crystal; space group; method; average volume per atom [Å^3/atom]; experiment
Ta-Pt-Cu-Al compound TaPtCuAl; #216; LDA; 14.5; -
Ag2HgSnS4; I-42m; HSE06; 24.9; -
Ca2CN2I2; #12; r2SCAN; 26.5; -
Sc-Au-In compound Sc4AuIn3; #123; r2SCAN; 21.4; -
stannite Cu2CdSnTe4; -; LDA; 28.3; -
GeS2; #43; r2SCAN; 27.8; volume 24.82 Å³/atom (diffraction)
Re-Ir compound ReIr3; #194; PET-OMat-S (machine-learned potential); 14.6; -
Pb2SiGeC2; #156; r2SCAN; 19.3; -